Simulation summary

trigonal InGaPBi (P3m1) | r2SCAN (remark: without LO-TO splitting) | top optical phonon 320 cm⁻¹
tetragonal Co2PtPdSi2 (P4mm), +1.5% uniaxial strain along [110] | HSE06 (remark: without LO-TO splitting) | top optical phonon 445 cm⁻¹
monoclinic SnSe2O6 (P2_1/c), +1.2% biaxial strain in the (100) plane | PBEsol (remark: without LO-TO splitting) | top optical phonon 846 cm⁻¹
monoclinic Sr6S5Se (C2/m), +0.75% biaxial strain in the (001) plane | MACE-MPA-0 (machine-learned potential) (remark: without LO-TO splitting) | top optical phonon 216 cm⁻¹
famatinite InGa3As4, at 3 GPa | r2SCAN (remark: without LO-TO splitting) | top optical phonon 282 cm⁻¹
PbTiO3 (R3m), on the lattice of PbHfO3 | PBEsol (remark: doubtful: two programs disagree under PBEsol; without LO-TO splitting) | top optical phonon 583 cm⁻¹ [measured: unstrained PbTiO3 (tetragonal perovskite, P4mm): highest zone-centre phonon 626.8 cm⁻¹ (ceramic, 300 K, unpolarised Raman)]
1T-VSe2 (P-3m1), -1.6% biaxial strain in the (0001) plane | r2SCAN+D3(BJ) (remark: without LO-TO splitting) | top optical phonon 329 cm⁻¹
LN-type ZnSnO3 | PBEsol (remark: without LO-TO splitting) | top optical phonon 669 cm⁻¹
KLaGe2O6 (Imm2) | LC-ωPBE (remark: doubtful; without LO-TO splitting) | top optical phonon 868 cm⁻¹
rhombohedral Ga6AlN7 (R3m) | PET-MAD-S 1.6 (machine-learned potential) (remark: without LO-TO splitting) | top optical phonon 779 cm⁻¹
rhombohedral LaIrCo2 (R-3m), on the lattice of LaFeCo2 | SevenNet-0 (machine-learned potential) (remark: without LO-TO splitting) | top optical phonon 222 cm⁻¹
orthorhombic Nb3MoRu2 (Cmmm), +1.5% biaxial strain in the (001) plane, other dimensions held | r2SCAN (remark: without LO-TO splitting) | top optical phonon 232 cm⁻¹
orthorhombic SrLuAgSe3 (Cmcm) | PET-OMAD-S (machine-learned potential) (remark: without LO-TO splitting) | top optical phonon 183 cm⁻¹
tetragonal AuCuIn2Se4 (I-4) | r2SCAN (remark: without LO-TO splitting) | top optical phonon 211 cm⁻¹
tetragonal In3GaAs4 (P-4m2), -0.75% biaxial strain in the (110) plane | BEEF-vdW (remark: without LO-TO splitting) | top optical phonon 230 cm⁻¹
CaCd2ZnSe4 (R3m), at 4 GPa | LDA (remark: without LO-TO splitting) | top optical phonon 292 cm⁻¹
tetragonal Ti2VNi (P4/mmm) | HSE06 (remark: without LO-TO splitting) | top optical phonon 307 cm⁻¹
orthorhombic Ti5Pb (Cmmm) | PBEsol (remark: without LO-TO splitting) | top optical phonon 276 cm⁻¹
orthorhombic Sr3In2SnGe (Imm2) | HSE06 (remark: without LO-TO splitting) | top optical phonon 194 cm⁻¹
tetragonal Hf2InGa (P4/mmm) | optB86b-vdW (remark: without LO-TO splitting) | top optical phonon 206 cm⁻¹
trigonal SrH2CdO2Cl2 (P3m1) | PBEsol (remark: without LO-TO splitting) | top optical phonon 3614 cm⁻¹
hexagonal CuCN (P6mm) | r2SCAN+D3(BJ) (remark: without LO-TO splitting) | top optical phonon 2291 cm⁻¹
tetragonal NiGe (P4/nmm), -3% biaxial strain in the (110) plane | HSE06 (remark: without LO-TO splitting) | top optical phonon 330 cm⁻¹
cubic Rh4Sn3Pb5 (P-43m), +1.2% uniaxial strain along [110] | r2SCAN (remark: without LO-TO splitting) | top optical phonon 154 cm⁻¹